Simulation summary

Lu4NO3 [Pm-3m] by hybrid DFT (HSE06) → volume per atom 13.0 Å3/atom
AgNbS3 [P2_1/m] by rev-vdW-DF2 → formation energy from the elements -0.75 eV atom⁻¹
Ruddlesden-Popper Sr2FeO4, up-up-down-down antiferromagnetic order by WC → total magnetic moment per atom 0.00 μ_B/atom
SO2Cl2 [Fdd2], at p = 4 GPa by HSE06+D3 (remark: doubtful) → direction-averaged hole mass mh (harmonic mean) 4.252 mₑ
CoNiRu6 [Cmmm] by PET-OMat-S (machine-learned potential) → volume per atom 13.6 Å3/atom
NbW2CN2 [Amm2], ε_[100] = -3%, uniaxial by MACE-MPA-0 (machine-learned potential) → strain energy 17.16 meV atom⁻¹, uniaxial stress σ (positive in tension) -17.36 GPa
CrCo [Pm-3m] by DFT (PBEsol) (remark: doubtful) → bulk modulus B 243 GPa
TlPbI2Br [Pmmm], at 2 GPa by DFT (r2SCAN) → maximum first-shell Br–neighbour separation r_max 2.809 Å, volume strain εV -9.049 %
LaRuC2 [Cmcm] by vdW-DF → electronic DOS in a window of about ±0.2 eV centered on the Fermi energy 0.543 states/eV per atom
RbNCO [R3m], keeping the KNCO lattice by vdW-DF2 (remark: without LO-TO splitting) → highest phonon wavenumber at q = 0 (without LO–TO splitting) 2199 1/cm
CuAgGeS3 [Cm] by SevenNet-l3i5 (machine-learned potential) → bulk modulus B 62 GPa
GaSe [I4/mmm] by PET-OMat-S (machine-learned potential) → volume per atom 21.1 Å3/atom [measured: GaSe (P63/mmc): volume 24.13 Å³/atom (diffraction)]